Crystal  Symmetry  Theory  Average volume per atom [Å³ per atom]  lab value
lutetium disilicate  P2_1/c, no. 14  DFT-r2SCAN  12.4  Lu2Si2O7 (C2/m): volume = 12.51 Å³/atom (293 K, diffraction)
SnZn3S4  P-43m, no. 215  DFT-PBEsol  22.3  -
Pd20Ag3Au  I4/mmm, no. 139  DFT-r2SCAN  15.3  -
MgHfO3  R-3  DFT-r2SCAN  11.5  -